First-principles data

At the HSE level, SnSi3 (space group Imm2) (-1.6% uniaxial strain along [001]) shows a calculated energy gap of 0.59 eV. At the r²SCAN+SOC level, monoclinic Al5N2PAs2 (space group #8) shows a calculated energy gap of 1.02 eV. According to WC, In4Al2PN5 (space group P3m1) has a calculated energy gap of 0.00 eV. According to r²SCAN, orthorhombic TlKSeS (space group #46) (+0.75% uniaxial deformation along [010]) has a calculated energy gap of 1.62 eV. At the HSE level, InAgCs2Cl6 double perovskite (space group #225) shows a calculated energy gap of 2.42 eV. At the DD-RSH-CAM level, tetragonal K2PI5 (space group #107) shows a calculated energy gap of 3.19 eV. According to rVV10, monoclinic Bi2Sb2SeSTe4 (space group #10) has a calculated energy gap of 0.00 eV. At the MS1 level, rhombohedral TiSi5C6 (space group #146) shows a calculated energy gap of 2.10 eV. At the AM05 level, rhombohedral TaLi7O6 (space group #146) (+2.4% uniaxial deformation along [0001]) shows a calculated energy gap of 4.46 eV. At the HSE level, NbIrTiAl (space group F-43m) (remark: not the ground state) shows a calculated energy gap of 0.00 eV. At the optPBE-vdW level, La2Ga2TeSe3 (space group Pm) shows a calculated energy gap of 0.51 eV. At the rev-vdW-DF2 level, tetragonal IrNiRu (space group #107) (constrained to the RuNiCu lattice) shows a calculated energy gap of 0.00 eV. At the HSE level, Zn5SnSi (space group P4/mmm) shows a calculated energy gap of 0.00 eV. According to HSE12s, orthorhombic InKSe (space group #63) (constrained to the KAuSe lattice) has a calculated energy gap of 0.00 eV. At the r²SCAN+D3(BJ) level, rhombohedral Ti2VSe6 (space group #148) (constrained to the SnTi2Se6 lattice) shows a calculated energy gap of 0.00 eV. According to DFT-LDA, tetragonal Sn2ZnZr (space group #123) has a calculated energy gap of 0.00 eV. At the r²SCAN level, hexagonal InAu5 (space group #189) shows a calculated energy gap of 0.00 eV. According to HSE, Mg3SnSe4 (space group Cmmm) has a calculated energy gap of 1.02 eV. According to rMS-RPBEl, rhombohedral NiAlF6 (space group #148) has a calculated energy gap of 0.00 eV. As measured, SnPbS2 (Pnma) has an optical gap of 1.05 eV. At the SCAN0 level, SnPbS2 (space group R-3m) shows a calculated energy gap of 0.88 eV. According to HSE, Hf3ZrSe5Te3 (space group P3m1) has a calculated energy gap of 0.00 eV. At the DD-r²SCANH level, rhombohedral BiAg2NaCl6 (space group #146) shows a calculated energy gap of 5.38 eV. At the GGA-PBEsol level, tetragonal GaZrSi2 (space group #139) shows a calculated energy gap of 0.00 eV. At the HSE level, Ta2PdSi2 (space group Immm) shows a calculated energy gap of 0.00 eV. When YTaO4 (P2/c) is measured, the band gap is 5.1 eV (powder, absorption edge and luminescence excitation). At the HSE level, M'-YTaO4 (space group P2/c) shows a calculated energy gap of 5.70 eV. At the BLYP level, SrSc2HfO6 (space group R3) shows a calculated energy gap of 4.61 eV. According to HSEsol, 3R-TaS2 ((0001) biaxial strain, ε = +1%) has a calculated energy gap of 0.00 eV. At the r²SCAN level, Mg3Pt2ZnSi2 (space group P3m1) shows a calculated energy gap of 0.00 eV. According to HSE06+D3(BJ), rhombohedral Se4O9 (space group #148) (-3% biaxial strain in (0001), no Poisson relaxation) has a calculated energy gap of 3.39 eV. According to r²SCAN+SOC, tetragonal ZnPt2Sc (space group #139) (-1.5% uniaxial deformation along [100]) has a calculated energy gap of 0.00 eV. At the evGW0@PBEsol level, BaSnBiTaO6 (space group Cm) shows a calculated energy gap of 3.58 eV. At the optB88-vdW+SOC level, cubic InCoIrLu (space group #216) shows a calculated energy gap of 0.00 eV.